Simulation summary

- Na₂In₂GeS₆ [Cc], +2.25% [100] uniaxial strain, lateral dimensions fixed: mBJ computed band gap 3.42 eV [observed: unstrained Na2In2GeS6 (Cc): band gap 3.17 eV (powder, 298 K, UV-vis diffuse reflectance)]
- TaW₂MoS₈ [Pmm2], under +4.5% shear between [100] and [001]: DFT (LDA) computed band gap 0.00 eV
- Cd5Se4Te [I-4m2]: r2SCAN+D4 (remark: doubtful: it includes the strain energy of another functional's geometry) energy of formation -0.69 eV per atom
- GaAl₃N₄ [P-4m2], -1.2% equibiaxial strain in (110): DFT-PBEsol (remark: without LO-TO splitting) top optical phonon 818 cm⁻¹
- tin disulfide [I-42d], under +1.2% shear between [001] and [110]: PBE0@PBE computed band gap 3.25 eV [observed: unstrained SnS2 (hexagonal, P-3m1): band gap 2.3 eV]
- InBiTe [P3m1]: PET-OMAD-S (machine-learned potential) (remark: without LO-TO splitting) top optical phonon 130 cm⁻¹
- rhombohedral Bi [R-3m], +1.5% biaxial strain in the (0001) plane: PET-MAD-S 1.6 (machine-learned potential) (remark: without LO-TO splitting) top optical phonon 106 cm⁻¹ [observed: unstrained Bi (rhombohedral, R-3m): highest zone-centre phonon 90 cm⁻¹ (single crystal, 300 K, Raman scattering)]
- In3Ag5O4 [C2/m], at 4 GPa: DFT-PBE volume 18.8 Å³ per atom
- Cu4InBi [F-43m]: DFT-PBEsol energy of formation 0.07 eV per atom
- Hg₂SSe [P3m1], +2% [0001] uniaxial strain, lateral dimensions fixed: PET-OMat-S (machine-learned potential) lowest optical phonon at the zone centre (negative if imaginary) 25.17 cm⁻¹
- HfSi5N8 [R-3m], on the lattice of GeSi5N8: DFT (r2SCAN) computed band gap 2.40 eV
- Fe₃SSe₂ [P4/nmm]: DFT (LDA) net moment 0.00 μB per atom
- NiMoAl₁₀ [P312], -1.5% equibiaxial strain in (0001): PET-MAD-S 1.6 (machine-learned potential) energy relative to the unstrained cell 5.276 meV/atom, mean in-plane stress, positive in tension -4.141 GPa
- NaCl-type indium monotelluride, +0.5% equibiaxial strain in (001): DFT (r2SCAN) volume 30.4 Å³ per atom [observed: unstrained InTe (Fm-3m): volume 29.22 Å³/atom (diffraction)]
- InGa₃Tl₂P₆ [P-4m2]: DFT-PBEsol density 5.505 g/cm³, mean distance to the nearest neighbour 2.426 Å, lattice constant a 4.011 Å, lattice constant c 17.23 Å, mean distance from the Tl site to its 4 nearest neighbours 2.567 Å
- MgZnO₂ [Cm], under uniaxial strain of +3% in the [001] direction: rigid-ion Morse (force field) volume 11.9 Å³ per atom
- Co3SeSn2S [R3m]: PET-OMat-S (machine-learned potential) energy of formation -0.29 eV per atom
- Sn5C3 [Pm], at 3 GPa: PET-OMat-S (machine-learned potential) volume 18.8 Å³ per atom
- NbMoS₄ [Cm]: r2SCAN+rVV10+SOC density of states within about 0.2 eV of the Fermi level 0.426 states/eV per atom
- TiSiN₂O [Cm]: SevenNet-0 (machine-learned potential) volume 13.4 Å³ per atom
- Cd₂ZnTe₃ [Cm], under uniaxial strain of -1% in the [001] direction: DFT-PBE computed smallest direct gap 0.616 eV
- MgO [Fm-3m], -1.5% biaxial strain in the (111) plane: DFT (LDA) static permittivity 9.1 [observed: unstrained MgO (Fm-3m): static permittivity 9.6 (298 K, dc)]
- Pb₂MnN₂ [I4/mmm]: rev-vdW-DF2 density of states within about 0.2 eV of the Fermi level 0.273 states/eV per atom, largest spin moment on one atom 3.098 μB
- TaWS₂Se₂ [P3m1], +1.5% equibiaxial strain in (0001): PBE+D3(BJ) strain normal to the (0001) plane -0.398 %